compound, system, functional, calculated widest DOS gap near the Fermi level EF [eV], calculated E_gap (HOMO-LUMO) [eV], experiment
wurtzite InAs, "gallium incorporated on the indium sublattice (GaIn), substituted fraction x = 1/18", HSE06, 0.430, 0.430, "InAs (wurtzite, P63mc): band gap 0.48 eV (nanostructure, 10 K, polarized photocurrent spectroscopy)"